formula, symmetry, case, method, remark, result, experimental value
adsorbate-free Ir(111), -, "Cl atom (bonded to Si, and to Ir of the surface) of intact adsorbed SiCl2, adsorbed at a surface density of 0.98 × 10¹⁴ per cm²", RPBE ΔSCF on r2SCAN+rVV10 geometries, "not checked against measurements; at best metastable, as a reacted form is lower", Cl 2p3/2 binding energy shift relative to Cl bonded to Si in gas-phase SiCl₂ (work function of the adsorbate-free surface added) -1.92 eV, -
bare W(110), -, "band of the bend of CH bonded to two C and W (mixed with the C-C stretch of CH bonded to two C and W; the 7th highest in wavenumber of 7 such; 3 modes per cell) at the reacting site after the step aniline → NHPh* + H* (aniline dissociates at a bond to H), 1.1 nm² cell", r2SCAN+rVV10, not checked against measurements; the product may have lower forms, "infrared intensity I⊥ (per cell, field perpendicular to the surface plane) 3.2 km/mol", -
(110) surface of germanium with every outermost atom terminated by a single hydrogen atom, -, "etch step (*Ge)(*GeH)2Ge(OH) + H2O(g) + NH3(g) → (*Ge)(*GeH)Ge(OH)2 + *GeH2 + NH3(g) (H2O breaking the Ge-Ge chain bond, with NH3 as the proton's relay), 1.36 nm² supercell", RPBE//r2SCAN+rVV10, r2SCAN+rVV10 missed its lab check on barriers, activation energy from the adsorbed state 2.42 eV; ΔE‡ measured from the separated reactants 2.09 eV; transition-state energy relative to the adsorbed products 0.49 eV, -
SiMe2Cl2 adsorbed on bare monoclinic HfO2(-111), -, "not dissociated, surface concentration 0.76E14 cm-2", rev-vdW-DF2//r2SCAN+rVV10, "not checked against measurements; at best metastable, as a reacted form is lower in r2SCAN+rVV10", ΔE_ads (negative means binding) -0.68 eV, -
Ru(CH3)Cp(CO)2 adsorbed on Ru(0001) precovered with 7.5 NH per nm², -, 1.59 nm² surface supercell, rev-vdW-DF2, the layer has a lower arrangement that the search missed, "net Bader charge of the adsorbate -1.03 e; work function change upon adsorption, ΔΦ -0.08 eV; highest adsorbate normal-mode frequency (harmonic approximation) 3163 cm^-1", -
ruthenium monosilicide, Pm-3m, "Nb solute, chemical-potential range limited by precipitation of the pure elements or by vacancies forming spontaneously, without other compounds as competing phases", optB86b-vdW on r2SCAN geometries, not checked against measurements; this route is in doubt, "equilibrium Ea for interstitial diffusion from the ground-state site, Ru-rich 8.32 eV; equilibrium Ea for interstitial diffusion from the ground-state site, Si-rich 8.66 eV", -
amorphous 3:2:1 indium-gallium-zinc oxide, -, "O atom (bonded to 2 In and 1 Ga at 1.85 to 2.23 Å), undefected host, quenched structure no. 3", LAK on r2SCAN geometries, such values missed their lab check; a learned potential made the glass, NQCC C_Q for ¹⁷O 4.49 MHz, -
amorphous-phase Zr₂Al₂O₇, -, "reaction Zr-O + NH3 → Zr-NH2 + H-O of one molecule with one Zr-O bond, at one representative 2.17 Å Zr–O bond, attacked Zr coordinated by 8 O, leaving O by 1 Al and 2 Zr at 97° and 112° to that bond", r2SCAN+rVV10, a learned potential made the glass; other bonds change too, ZPE correction to the energy of the unreacted molecule next to the bond (relative to the free gas and bare glass) 0.17 eV, -
MgZn3Se4, P-43m, "Ag on Zn's site, an ordered alloy", HSE06, -, "ZPL (e⁻ capture at q = 0) 2.10 eV; relaxation energy for electron capture in charge state 0 0.25 eV; mean phonon energy of the q → q − 1 electron-capture transition with q = 0 25 meV; Huang–Rhys factor S (lower bound, electron capture, q = 0) 10.0; classical electron capture barrier ΔEb (initial charge 0) 3.47 eV; emission peak energy for radiative electron capture in charge state 0 1.85 eV", -
amorphous InGaZnO4 of low density (5.24 g/cm³), -, "O atom (bonded to 1 In, 1 Ga and 1 Zn; 2.32 Å from the defect) at an O vacancy with one H 2.1 Å away (charge -1; as H on metal; the missing O was bonded to 2 Ga and 1 Zn; the metals nearest to the vacant site are Ga at 1.4 Å, Ga at 1.4 Å, Zn at 1.9 Å, Ga at 3.8 Å and In at 3.8 Å)", r2SCAN, "such values missed their lab check; a learned potential made the glass; metals trap two of the electrons, and in HSE06 such forms are almost never as stable as charge +1", NQCC C_Q for ¹⁷O -7.09 MHz; electric-field-gradient (EFG) asymmetry η 0.68, -
m-zirconium oxide, -, "(Sr(Zr) + v(O)) complex, charge -2, on the O site with 3 Zr at 2.05 to 2.16 Å, atom: Zr with 6 O at 2.09 to 2.38 Å, 2.0 Å from the defect", PBEsol ΔSCF on r2SCAN geometries, "such values missed their lab check, which had only other elements; less sure, as charge may have moved towards the hole", Zr 3d core-level binding energy shift from the defect-free crystal -1.20 eV, -
pristine MgO(100) surface, -, "ligand transfer O* + COF2 → O-COF* + F*, which hands F to a top Mg atom (originally bonded to 5 O), surface unit cell of 1.41 nm²", rev-vdW-DF2//r2SCAN+rVV10, not checked against measurements; a lower path may exist; the saddle may be that of another motion, activation energy from the adsorbed state 0.57 eV; energy of the TS referenced to the separated reactants -0.65 eV; activation energy of the reverse reaction 0.02 eV, -
transition-state structure for P diffusing into TiSi(210) (Si/Ti termination), -, "axes b < c < a, 1.0 P atoms/nm², between its most stable site on the surface and that up to 2.15 Å deep", rev-vdW-DF2, the saddle leads to a state with a displaced host atom, vertical position of P above the clean surface's outermost atoms -1.59 Å; minimum P–Ti interatomic distance 2.26 Å; minimum P–Si interatomic distance 2.47 Å; QTAIM charge of P -1.32 e, -
stannic oxide, P4₂/mnm, tetragonal rutile crystal structure, r2SCAN, on a k-mesh that may miss the band edges, computed band gap energy Eg 1.73 eV, "band gap 3.6 eV (300 K, optical)"
reaction Co(acac)3* + H* → Co(acac)2* + Hacac* on Co/Si-terminated CoSi(100) precovered with 10.2 H per nm², -, "1.56 nm² cell, Hacac: acetylacetone (enol), acac: acetylacetonate", r2SCAN+rVV10//rev-vdW-DF2, "the same calculation in rev-vdW-DF2 missed its lab check on clean surfaces' barriers; the energy of spin polarization is rev-vdW-DF2's; the barrier may be too low, as DFT didn't follow the whole path; DFT didn't follow the whole path; the slab's lower magnetic state isn't used", E_act vs. separately adsorbed reactants 0.89 eV, -
H/Co(0001) with 4.8 H atoms nm⁻² adsorbed on the originally clean surface, -, surface unit cell of 0.63 nm², r2SCAN+rVV10, -, "mean Bader charge (added H bonded to 3 Co, in an hcp hollow) -0.36 e; mean H-Co bond length (added H bonded to 3 Co, in an hcp hollow) 1.745 Å", -
gas-phase dissociative ionization e⁻ + HfCl2(OMe)2 → HfCl(OMe)2 + Cl⁺ + 2 e⁻, -, -, CCSD(T)//ωB97X-D3(BJ), not checked against measurements, thermochemical reaction threshold ΔE(0 K) 18.22 eV, -
aluminium nitride, P6₃mc, "periodically ordered alloy containing 1 Y_Al per 4 Al lattice sites, wurtzite phase, neutral P3m1 Al₃YN₄ cell with complete (0001) layers of Y, sheared on the (10-10) plane in the [-12-10] direction, remaining stresses relaxed to zero", HSE06 on r2SCAN geometries, "not checked against measurements; the cell distorts with no load, and only one orientation of that was followed; a plane has slipped, so the cell is no longer wurtzite; earlier instabilities weren't tested", ideal shear strength (estimated at the r2SCAN peak strain) 14.4 GPa, -
adsorbate-free θ-phase TaN(0001) with Ta as the top layer, -, "ordered monolayer of the carboxylic acid C19H38O2 (R-COOH → RCOO* + ½ H2, R = octadecyl), 3.84 molecules/nm², 2 per cell", r2SCAN+rVV10 on rev-vdW-DF2 geometries, "this kind of calculation missed its lab check; such changes were mostly too negative; a carboxylate has bent over, and binds through its carbon too; a packing with broken molecules is lower, so the layer may not last", work function difference (coated minus uncoated) -2.55 eV, -
perovskite SrZrO₃ with 1 Zr replaced by Sc and 1 O by F in a supercell of 8 formula units, -, "most favorable arrangement found, cell and ions relaxed, space group P1, pseudo-cubic axes with a ≤ b ≤ c, monodomain fixed-strain response at 0 K", LDA, the same calculation in r2SCAN+rVV10 missed its lab check, average static dielectric constant 29.4; total (electronic + ionic) dielectric constant along a 31.3; εb(0) 28.5; static permittivity εc 28.5, -
α-quartz silicon dioxide, -, "(B(Si) + S(O)) complex, defect charge 0, electron spin 1/2, point symmetry ~C1", DD-PBE0 on HSE06 geometries, -, total spin population on the B atoms 0.00 electrons; total spin population on the O atoms 0.11 electrons; total spin population on the S atoms 0.89 electrons; total spin population on the Si atoms 0.01 electrons, -
trisilicon tetranitride, P31c, "α-Si₃N₄-type, shear plane (0001), shear direction [11-20], stress-free in all other components", r2SCAN, "the indices depend on the axes' setting, which may be turned 180° about c from the usual one", true shear stress at a shear strain of 38.5% 42.9 GPa, -
cubic indium sesquioxide, -, "(Ga(In) + v(In)) complex, on In bonded to 6 O at 2.19 Å on average and In bonded to 6 O at 2.19 Å on average, magnetization 0 μB per cell at charge -1 and 1 μB per cell at charge -2, not the lowest-energy form at charge -1", HSE06, a lower electronic state was found; one charge is never the lowest (negative U); such values missed their lab check, "E_rel (q = -1, from the q = -2 geometry) 2.66 eV", -
vapor-phase ligand metathesis of PtF₆ with Al(CH₃)₂Cl giving PtClF₅ and Al(CH₃)₂F, -, -, PW6B95-D3(BJ)//ωB97X-D3(BJ), not checked against measurements; strong spin-orbit coupling is left out, ΔHr(T = 298 K) -108.0 kJ mol⁻¹, -